Calculated properties

ordered Ge0.5Sn0.5S0.75Se0.25 (space group Pm) (under 4 GPa pressure) was studied in GGA-PBEsol, where its a-axis length equals 6.684 angstrom, its unit-cell edge length b equals 3.866 angstrom, its c equals 6.809 angstrom, its density ρ equals 5.577 g/cm³, its average nearest-neighbor distance equals 2.653 angstrom and its shortest S–X distance (X in the first shell) equals 2.541 angstrom.
Within r²SCAN, NbMo2N3 (space group P-6m2) is found to have an average DOS within approximately ±0.4 eV of the Fermi level of 0.422 states/eV per atom and a relative energy vs. P-3m1 ordering of 2.904 meV per atom.
PbCl2-type ytterbium(II) hydride (+1% uniaxial deformation along [100]) was studied in HSE (remark: 4f levels left out), where its theoretical minimum direct band gap equals 5.068 eV.
the magnesium cadmium tin selenide Mg2CdSn5Se8 (space group Pm) was studied in rev-vdW-DF2, where its theoretical VBM–CBM gap equals 0.70 eV.
Within GGA-PBE, the yttrium cadmium zirconium oxide Y2CdZrO6 (space group P21/c) (+1.5% uniaxial deformation along [100]) is found to have a mean atomic volume of 14.2 Å³/atom.
Within GGA-PBE, the mercury lead phosphide Hg2PbP2 (space group P-4m2) (under 1.5 GPa pressure) is found to have an a-axis length of 3.868 angstrom, a c of 7.846 angstrom, a density ρ of 9.483 g/cm³, an average nearest-neighbor distance of 2.813 angstrom, a shortest Hg–X distance (X in the first shell) of 2.763 angstrom and a first-shell Hg bond distance (max.) of 2.831 angstrom.
Within GGA-PBE, MnFeO3 (space group R3c) is found to have a largest local spin magnetic moment μ_spin of 3.849 μB.
the terbium iron germanide Tb2FeGe3 (space group Pnma) was studied in GGA-PBE, where its ΔE_f equals -0.63 eV/atom.
Within DFT-LDA, the zirconium oxide Zr3O (space group R32) (uniaxial ε_[11-20] = -3%, ε_⊥ = 0) is found to have an average nearest-neighbor distance of 2.200 angstrom, a shortest Zr–X distance (X in the first shell) of 2.189 angstrom and a first-shell Zr bond distance (max.) of 2.236 angstrom.
ordered AlSe0.75S0.25 (space group P3m1) was studied in PBE+D3(BJ), where its ΔE_f equals -0.72 eV/atom.
Within r²SCAN, ordered Sn0.125Si0.875 (space group P-43m) (+0.5% uniaxial deformation along [110]) (remark: without LO-TO splitting) is found to have a highest Γ-point phonon frequency of 487 cm-1.
the strontium ruthenium lead oxide Sr2RuPbO6 (space group I4/m) (cell parameters taken from Sr2RuSnO6) was studied in GGA-PBE, where its average DOS within approximately ±0.2 eV of the Fermi level equals 0.231 states/eV per atom, its spin polarisation near the Fermi level equals -72.82 % and its largest local spin magnetic moment μ_spin equals 1.643 μB.
Within DFT-LDA, the tungsten rhenium selenide WReSe4 (space group P-6m2) (remark: doubtful: it includes the strain energy of another functional's geometry) is found to have a ΔE_f of -0.35 eV/atom.
Within PET-OMAD-S (machine-learned potential), HfMoO5 (space group Pmn21) (at 4 GPa) is found to have a mean atomic volume of 13.7 Å³/atom.
Within DFT-LDA, a 2D sheet of BiCl3 (bismuth(III) chloride) (uniaxial strain ε_yy = +1.6%, y in-plane and ⊥ shortest lattice vector) is found to have a total energy per atom referenced to zero strain of 0.182 meV per atom and a σ_2D (uniaxial, tensile positive) of 0.071 N/m.
Within MS2, the barium palladium arsenide BaPd2As2 (space group C2/m) (remark: doubtful: it includes the strain energy of another functional's geometry) is found to have a ΔE_f of -0.76 eV/atom.
Within GGA-PBE, RuFeTe2Se2 (space group P2/m) (remark: doubtful; without LO-TO splitting) is found to have a highest Γ-point phonon frequency of 288 cm-1.
In the lab, unstrained ZnTe (F-43m) shows a band gap of 2.26 eV (298 K). Within HSE06@PBE, ZnTe (zinc telluride) (biaxial ε_∥ = +2%, (001) plane) is found to have a theoretical VBM–CBM gap of 2.03 eV.
Within PBE+D3(BJ), the molybdenum rhenium sulfide MoReS4 (space group R3m) (under 1.5 GPa pressure) is found to have a mean atomic volume of 16.6 Å³/atom.
Within rSCAN, ordered ZrGe0.5Si1.5 (space group C2/m) is found to have a theoretical VBM–CBM gap of 0.00 eV.
Within r²SCAN, ZrSi7C8 (space group P3m1) is found to have an effective mass of electrons of 0.36 m₀.
the magnesium manganese oxide MgMn4O8 (space group F-43m) was studied in SCAN, where its theoretical VBM–CBM gap equals 0.00 eV.
spinel magnesium indate (space group Fd-3m) (under 15 GPa pressure) was studied in HSE06@PBE, where its theoretical minimum direct band gap equals 3.963 eV.
Experiment gives unstrained Li2PtF6 (P42/mnm) a volume of 10.93 Å³/atom (150 K, diffraction). Within GGA-PBEsol, Li2PtF6 (lithium hexafluoroplatinate(IV)) (space group P42/mnm) (biaxial ε_∥ = +2%, (001) plane) is found to have a mean atomic volume of 11.3 Å³/atom.
ordered Zr1.5Ti1.5CN2 (space group Cm) was studied in r²SCAN, where its ΔE_f equals -1.65 eV/atom.
Within GGA-PBE, PbNbAsO6 (space group P312) is found to have a ΔE_f of -1.80 eV/atom.
the Mn-Pt-Cu-Al compound Mn3PtCu2Al6 (space group P2/m) (under 4.5 GPa pressure) was studied in GGA-PBE, where its mean atomic volume equals 13.1 Å³/atom.
Pb4Sn2P2O13 (space group Imm2) was studied in HSE06@PBE, where its theoretical VBM–CBM gap equals 1.99 eV.
Within DFT-LDA, ordered Si1.5Ge0.5C (space group P3m1) (under 4.5 GPa pressure) is found to have a mean atomic volume of 12.7 Å³/atom.
Within LAK, the cadmium lead telluride CdPbTe2 (space group R3m) is found to have a mean atomic volume of 43.6 Å³/atom.
Within r²SCAN, MoN (molybdenum mononitride) (space group P63/mmc) (biaxially strained by -2.4% in the (0001) plane, cell otherwise fixed) (remark: without LO-TO splitting) is found to have a highest Γ-point phonon frequency of 661 cm-1.
In experiments on LiNbO3 (R-3c), a = 5.138, c = 13.499 Å (diffraction). In experiments on LiNbO3 (R3c), the density is 4.644 g/cm³ (single crystal, congruent composition). Within DFT-LDA, paraelectric lithium metaniobate (space group R-3c) is found to have an a-axis length of 5.120 angstrom, a c of 13.55 angstrom, a density ρ of 4.790 g/cm³ and an average nearest-neighbor distance of 1.930 angstrom.